vdW-DF run on intermetallic Co2Ag3Cu11 (P3m1) finished: net spin moment = 0.2 μB per atom
SevenNet-0 (machine-learned potential) run on intermetallic CoPtFe2 (Pmmm) finished: ΔEf = -0.1 eV/atom
r²SCAN+D3(BJ) run on TeBr2 (P42/mnm), at 1 GPa finished: effective mass of electrons = 0.48 m₀
GGA-PBEsol run on intermetallic Fe2IrAl (P4/mmm) (remark: doubtful) finished: c-axis length = 6.977 angstrom
GGA-PBE run on YAlGa2N4 (yttrium aluminum gallium nitride) (Cm) finished: Al-site bond length averaged over the 6 nearest neighbours = 2.125 angstrom
GGA-PBE run on Ir11Ni (P-6m2), +2.4% uniaxial strain along [1-100], other dimensions held (remark: doubtful) finished: ΔE vs. the undeformed cell = 14.41 meV/atom
HSE06@PBE run on MgGeBr5Cl, 2D slab finished: calculated smallest valence-to-conduction band gap at the same k-point = 2.815 eV
MACE-MPA-0 (machine-learned potential) run on HfSiC2 (P3m1), P3m1-ordered, unlike-pair fraction 12% finished: energy measured from that of the P3m1 ordering with an unlike-pair fraction of 25% = -73.99 meV/atom
DFT-LDA run on Re2FeB2 (rhenium iron boride) (P4/mbm) (remark: doubtful: it includes the strain energy of another functional's geometry) finished: ΔEf = -0.3 eV/atom
TPSS run on ordered MoSi0.5Ge1.5 (Pm), at p = 5 GPa finished: calculated bandgap = 0.0 eV
GGA-PBE run on intermetallic Ta2NbMoCo8 (P3m1), (0001) plane strained biaxially by +2.4% finished: (0001) out-of-plane strain = -1.762 %
PET-MAD-S 1.6 (machine-learned potential) run on SiC (silicon carbide) (Fmmm) finished: volume = 11 Å³/atom [experimental value: SiC (R3m): volume 10.33 Å³/atom (diffraction)]